Simulation summary

| formula | symmetry | expt. | theory | result |
|---|---|---|---|---|
| beta-lithium gallate | - | a = 5.395, b = 6.367, c = 5.005 Å (diffraction, on the paper's own axes) | vdW-DF3-opt2 | lattice constant a 5.420 Å; lattice constant b 6.371 Å; lattice constant c 5.041 Å |
| gallium antimonide (GaSb) | - | a = 6.12 Å (zincblende, 293 K) | PBE | lattice constant a 6.213 Å |
| Fe₂MnSi | Fm3̄m | a = 5.67 Å (polycrystal, 295 K, X-ray diffraction) | rVV10 | lattice constant a 5.609 Å |
| α-dibismuth trimolybdenum dodecaoxide | - | - | revTPSS | lattice constant a 7.735 Å; lattice constant b 11.417 Å; lattice constant c 11.977 Å; cell angle β 114.71 degrees |